1. BaAg2S2 (P-3m1), (11-20) surface, 8.8 Å film: HSE06@PBE computed lowest direct bandgap 2.075 eV
2. wurtzite AlN (P63mc), (11-20) surface, 6.3 Å film: SCAN computed lowest direct bandgap 3.236 eV [observed: bulk AlN (P63mc): band gap 6.3 eV (direct)]
3. ordered Sc0.5In0.5N (P4/mmm, No. 123), (110) face, t_film = 9.0 Å: LDA computed lowest direct bandgap 0.715 eV
4. chalcopyrite CuGaSe2 (I-42d, No. 122), (110) face, t_film = 8.0 Å: HSE06+D3(BJ) computed lowest direct bandgap 1.987 eV [observed: bulk CuGaSe2 (I-42d): band gap 1.65 eV (optical absorption)]
5. ordered W0.5Mo0.5Se1.75Te0.25 (Pm, No. 6), freestanding sheet, 1 ML: HSEsol computed lowest direct bandgap 2.039 eV
6. B2AsSb (P3m1, No. 156), (11-20) face, t_film = 3.6 Å: HSEsol computed lowest direct bandgap 1.831 eV
7. wurtzite AlP (P63mc), (11-20) surface, 3.9 Å film: HSE computed lowest direct bandgap 3.221 eV [observed: bulk AlP (F-43m): smallest direct gap 3.62 eV]
8. KF (Fm-3m, No. 225), (110) face, t_film = 3.8 Å: GGA-PBEsol computed lowest direct bandgap 4.953 eV [observed: bulk KF (Fm-3m): optical gap 9.8 eV (lowest absorption peak)]